Calculated properties

| compound | space group | system | method | calculated band gap [eV] | measured |
|---|---|---|---|---|---|
| manganese cobalt germanide MnCo2Ge | Fm-3m | (111) plane strained biaxially by +2%, remaining dimensions unchanged | HISS | 0.00 | unstrained MnCo2Ge (L21 Heusler, Fm-3m): band gap = 0 eV (metallic, no gap) |